According to r²SCAN, TiAgGa (P4/nmm, tetragonal) has an electrical resistivity at 300 K of 63 uOhm cm.
At the r²SCAN level, MgZn6Se7 (R3m) (remark: without LO-TO splitting) shows a top zone-centre optical mode of 332 1/cm.
At the HSE06+D3 level, Sr2SI2 (P-3m1, trigonal) shows a lowest q = 0 optical phonon frequency ν_opt (minus sign if imaginary) of 44.38 1/cm.
At the rVV10 level, GeSn2S5Se (P3m1, trigonal) shows a lowest q = 0 optical phonon frequency ν_opt (minus sign if imaginary) of 23.57 1/cm.
According to GGA-PBEsol, Ag4Cu2Ga (I4/mmm, tetragonal) has a calculated energy band gap of 0.0 eV.
At the PET-MAD-S 1.6 (machine-learned potential) level, Sc4InAl (P-6m2, hexagonal) ([0001]–[1-100] shear strain: +4.5%) shows a lowest q = 0 optical phonon frequency ν_opt (minus sign if imaginary) of 77.03 1/cm.
According to rev-vdW-DF2, LaPtI (P-3m1, trigonal) ((0001) in-plane biaxial strain of +2.25%) has a lowest q = 0 optical phonon frequency ν_opt (minus sign if imaginary) of 42.16 1/cm.
According to GGA-PBEsol, Cu2GeSTeSe (P21, monoclinic) (cell parameters taken from Cu2SnSTeSe) has a lowest q = 0 optical phonon frequency ν_opt (minus sign if imaginary) of 49.51 1/cm.
According to GGA-PBEsol, MgSnO3 (Pnma) has an E_f of -2.1 eV/atom.
According to HSE, CaRhP (P-6m2) (remark: doubtful: it includes the strain energy of another functional's geometry) has an E_f of -1.1 eV/atom.
According to PET-OMAD-S (machine-learned potential), MgS (magnesium sulfide) (P42/mnm, tetragonal) has a volume of 23 Å³/atom. As measured, MgS (Fm-3m) has a volume of 17.61 Å³/atom (diffraction).
At the EV93 level, Si2CN4 (Aea2, orthorhombic) ((001) in-plane biaxial strain of +0.5%) shows an average high-frequency dielectric constant of 3.405 and a directionally averaged long-wavelength refractive index of 1.845.
At the GGA-PBEsol level, Au2AgIn (P4/mmm, tetragonal) shows an E_f of -0.1 eV/atom.
At the GGA-PBEsol level, CoPt8 (I4/mmm, tetragonal) (under 5 GPa pressure) shows a volume of 14 Å³/atom.
According to GGA-PBEsol, ZnNbF6 (P312, trigonal) has a density of states within about 0.2 eV of the Fermi energy of 1.523 states/eV per atom, a polycrystalline shear modulus in the Voigt-Reuss-Hill approximation of 22.51 GPa, a VRH-averaged elastic modulus E of 58.36 GPa, an elastic stiffness constant C11 of 61.49 GPa, an elastic stiffness constant C12 of 31.52 GPa and an elastic stiffness constant C13 of 39.56 GPa.
At the PET-MAD-S 1.6 (machine-learned potential) level, PdCdAu2 (F222, orthorhombic) shows a Γ-point frequency of the computational cell's topmost phonon branch of 160.3 1/cm and a ΔE_mix vs. I4/mmm PdAu3 and I4/mmm PdCd3 of -125.5 meV/atom.
According to optPBE-vdW, Cu4SiGeTe6 (Cm, monoclinic) has an E_f of -0.1 eV/atom.
At the PBEsol+SOC level, MnCdTe2 (P-4m2, tetragonal) shows a largest local spin magnetic moment μ_spin of 4.289 μB and a maximum absolute m_orb over all atomic sites of 0.027 μB.
At the GGA-PBEsol level, Na2CdSiSe2Te2 (C2, monoclinic) shows a hole effective mass (harmonic mean over directions) of 0.977 m0, a polycrystalline shear modulus in the Voigt-Reuss-Hill approximation of 9.63 GPa, a VRH-averaged elastic modulus E of 25.80 GPa, a polycrystalline Poisson's ratio ν (Hill average) of 0.340 and a longitudinal wave velocity of the polycrystalline aggregate of 2.954 km s⁻¹.
According to r²SCAN, TaAuAl (P-62m, hexagonal) has a density of states within about 0.2 eV of the Fermi energy of 0.594 states/eV per atom.
According to SevenNet-l3i5+D3(BJ) (machine-learned potential), InSbF6 (C2/m, monoclinic) ([100]–[010] shear strain: +0.75%) has a τ of -0.199 GPa.
According to HISS, YAuS2 (P2/m) has a calculated energy band gap of 2.2 eV.
According to r²SCAN, Ta2CTe2 (R-3m) has a density of states within about 0.2 eV of the Fermi energy of 0.230 states/eV per atom.
According to SG4, beta-PtO2 (Pnnm) (-4.5% uniaxial strain along [001], other dimensions held) (remark: without LO-TO splitting) has a top zone-centre optical mode of 743 1/cm. Measurements on unstrained PtO2 (α, P-3m1) find a highest zone-centre phonon of 560 cm⁻¹ (Eg, highest of Raman-active modes only, Raman scattering).